Simulation summary

Sc6MgAg5 (space group Immm)
functional: r²SCAN
remark: metallic, and in good metals electrons carry most of the heat
ratio of bulk to shear moduli (K/G): 2.42
longitudinal wave velocity: 4.70 km/s
transverse sound velocity: 2.43 km/s
Debye velocity: 2.72 km/s
θ_D: 296 K
minimum lattice thermal conductivity: 0.71 W m-1 K-1

Mg4Al3 (space group P6/mmm)
functional: r²SCAN
remark: metallic, and in good metals electrons carry most of the heat
ratio of bulk to shear moduli (K/G): 2.28
longitudinal wave velocity: 6.40 km/s
transverse sound velocity: 3.36 km/s
Debye velocity: 3.76 km/s
θ_D: 413 K
minimum lattice thermal conductivity: 0.99 W m-1 K-1

CoSb2O4 (space group P42/m)
functional: r2SCAN+U
ratio of bulk to shear moduli (K/G): 3.03
longitudinal wave velocity: 3.87 km/s
transverse sound velocity: 1.85 km/s
Debye velocity: 2.08 km/s
θ_D: 249 K
minimum lattice thermal conductivity: 0.68 W m-1 K-1

Ir2SnSb (space group Pmc21)
functional: r²SCAN
remark: metallic, and in good metals electrons carry most of the heat
ratio of bulk to shear moduli (K/G): 2.35
longitudinal wave velocity: 4.13 km/s
transverse sound velocity: 2.15 km/s
Debye velocity: 2.41 km/s
θ_D: 269 K
minimum lattice thermal conductivity: 0.66 W m-1 K-1

ordered Sr0.25Ca0.75Mg2 (space group R3m)
functional: r²SCAN
remark: metallic, and in good metals electrons carry most of the heat
ratio of bulk to shear moduli (K/G): 1.45
longitudinal wave velocity: 5.51 km/s
transverse sound velocity: 3.30 km/s
Debye velocity: 3.65 km/s
θ_D: 353 K
minimum lattice thermal conductivity: 0.71 W m-1 K-1

La4RhCu (space group P2_1/m)
functional: r²SCAN
remark: metallic, and in good metals electrons carry most of the heat
ratio of bulk to shear moduli (K/G): 2.40
longitudinal wave velocity: 2.88 km/s
transverse sound velocity: 1.49 km/s
Debye velocity: 1.67 km/s
θ_D: 160 K
minimum lattice thermal conductivity: 0.34 W m-1 K-1

V4Pd (space group Fmmm)
functional: r²SCAN
remark: metallic, and in good metals electrons carry most of the heat
ratio of bulk to shear moduli (K/G): 4.02
longitudinal wave velocity: 5.91 km/s
transverse sound velocity: 2.55 km/s
Debye velocity: 2.88 km/s
θ_D: 360 K
minimum lattice thermal conductivity: 1.1 W m-1 K-1

Li6CuB4O10 (space group P1)
functional: r²SCAN
ratio of bulk to shear moduli (K/G): 1.63
longitudinal wave velocity: 6.60 km/s
transverse sound velocity: 3.84 km/s
Debye velocity: 4.26 km/s
θ_D: 603 K
minimum lattice thermal conductivity: 1.8 W m-1 K-1

Ir3Te2Se4 (space group C2/m)
functional: r²SCAN
remark: metallic, and in good metals electrons carry most of the heat
ratio of bulk to shear moduli (K/G): 1.88
longitudinal wave velocity: 4.29 km/s
transverse sound velocity: 2.39 km/s
Debye velocity: 2.66 km/s
θ_D: 288 K
minimum lattice thermal conductivity: 0.67 W m-1 K-1

ferrous orthosilicate (space group R-3)
functional: r2SCAN+U
ratio of bulk to shear moduli (K/G): 3.05
longitudinal wave velocity: 7.73 km/s
transverse sound velocity: 3.69 km/s
Debye velocity: 4.15 km/s
θ_D: 574 K
minimum lattice thermal conductivity: 1.8 W m-1 K-1
observed: Fe2SiO4 (Pnma): mean speed of sound = 3.786 km/s (measured elastic constants); Fe2SiO4 (fayalite, Pnma): longitudinal speed of sound = 6.64 km/s (298 K, Voigt-Reuss-Hill average), transverse speed of sound = 3.4 km/s (single crystal, 298 K, isotropic Hashin-Shtrikman average from measured single-crystal stiffnesses); Fe2SiO4 (olivine (α), Pnma): Debye temperature = 691 K (350 to 700 K, calorimetric, mean over 350-700 K, from heat capacity)

LaYNiPt (space group Amm2)
functional: r²SCAN
remark: metallic, and in good metals electrons carry most of the heat
ratio of bulk to shear moduli (K/G): 3.41
longitudinal wave velocity: 3.60 km/s
transverse sound velocity: 1.65 km/s
Debye velocity: 1.86 km/s
θ_D: 196 K
minimum lattice thermal conductivity: 0.48 W m-1 K-1

Ga2GeTe (space group I-42d)
functional: r2SCAN+rVV10
ratio of bulk to shear moduli (K/G): 1.64
longitudinal wave velocity: 4.32 km/s
transverse sound velocity: 2.50 km/s
Debye velocity: 2.78 km/s
θ_D: 279 K
minimum lattice thermal conductivity: 0.59 W m-1 K-1

iron(II) dithionate (space group P-1)
functional: r2SCAN+U
ratio of bulk to shear moduli (K/G): 1.77
longitudinal wave velocity: 4.65 km/s
transverse sound velocity: 2.64 km/s
Debye velocity: 2.93 km/s
θ_D: 359 K
minimum lattice thermal conductivity: 0.93 W m-1 K-1

Cu2ZnSnTe3Se (space group Cm)
functional: r2SCAN+rVV10
ratio of bulk to shear moduli (K/G): 2.33
longitudinal wave velocity: 3.87 km/s
transverse sound velocity: 2.02 km/s
Debye velocity: 2.26 km/s
θ_D: 225 K
minimum lattice thermal conductivity: 0.49 W m-1 K-1

UOs2Si2 (space group I4/mmm)
functional: r²SCAN
remark: metallic, and in good metals electrons carry most of the heat
ratio of bulk to shear moduli (K/G): 1.87
longitudinal wave velocity: 4.91 km/s
transverse sound velocity: 2.75 km/s
Debye velocity: 3.06 km/s
θ_D: 356 K
minimum lattice thermal conductivity: 0.89 W m-1 K-1

Na2Cu3Ge4O12 (space group P-1)
functional: r²SCAN
ratio of bulk to shear moduli (K/G): 1.71
longitudinal wave velocity: 4.94 km/s
transverse sound velocity: 2.83 km/s
Debye velocity: 3.14 km/s
θ_D: 406 K
minimum lattice thermal conductivity: 1.1 W m-1 K-1

Zr4PS5 (space group C2/m)
functional: r²SCAN
remark: metallic, and in good metals electrons carry most of the heat
ratio of bulk to shear moduli (K/G): 1.63
longitudinal wave velocity: 5.65 km/s
transverse sound velocity: 3.28 km/s
Debye velocity: 3.64 km/s
θ_D: 392 K
minimum lattice thermal conductivity: 0.89 W m-1 K-1

Y2Ni3Zn (space group P6_3/mmc)
functional: r²SCAN
remark: metallic, and in good metals electrons carry most of the heat
ratio of bulk to shear moduli (K/G): 2.37
longitudinal wave velocity: 4.89 km/s
transverse sound velocity: 2.54 km/s
Debye velocity: 2.84 km/s
θ_D: 336 K
minimum lattice thermal conductivity: 0.88 W m-1 K-1

Nb6MnRh (space group Pm-3)
functional: r²SCAN
remark: metallic, and in good metals electrons carry most of the heat
ratio of bulk to shear moduli (K/G): 2.12
longitudinal wave velocity: 5.87 km/s
transverse sound velocity: 3.16 km/s
Debye velocity: 3.53 km/s
θ_D: 407 K
minimum lattice thermal conductivity: 1.0 W m-1 K-1

claudetite (arsenic(III) oxide) (space group P2_1/c)
functional: r2SCAN+rVV10
ratio of bulk to shear moduli (K/G): 1.44
longitudinal wave velocity: 3.17 km/s
transverse sound velocity: 1.90 km/s
Debye velocity: 2.10 km/s
θ_D: 252 K
minimum lattice thermal conductivity: 0.63 W m-1 K-1
observed: As2O3 (phase not stated): Debye temperature = 140 K (calorimetric)

TmAu2 (space group I4/mmm)
functional: r²SCAN
remark: metallic, and in good metals electrons carry most of the heat
ratio of bulk to shear moduli (K/G): 2.56
longitudinal wave velocity: 3.39 km/s
transverse sound velocity: 1.72 km/s
Debye velocity: 1.93 km/s
θ_D: 211 K
minimum lattice thermal conductivity: 0.52 W m-1 K-1

sulvanite copper niobium sulfide
functional: r²SCAN
ratio of bulk to shear moduli (K/G): 1.56
longitudinal wave velocity: 4.39 km/s
transverse sound velocity: 2.58 km/s
Debye velocity: 2.86 km/s
θ_D: 310 K
minimum lattice thermal conductivity: 0.71 W m-1 K-1

monoclinic KClO3 (space group P21/m)
functional: r²SCAN
ratio of bulk to shear moduli (K/G): 1.86
longitudinal wave velocity: 3.72 km/s
transverse sound velocity: 2.08 km/s
Debye velocity: 2.32 km/s
θ_D: 268 K
minimum lattice thermal conductivity: 0.66 W m-1 K-1

La4GeTe2Se (space group P2/m)
functional: r2SCAN+rVV10
remark: metallic, and in good metals electrons carry most of the heat
ratio of bulk to shear moduli (K/G): 1.82
longitudinal wave velocity: 4.15 km/s
transverse sound velocity: 2.34 km/s
Debye velocity: 2.60 km/s
θ_D: 245 K
minimum lattice thermal conductivity: 0.49 W m-1 K-1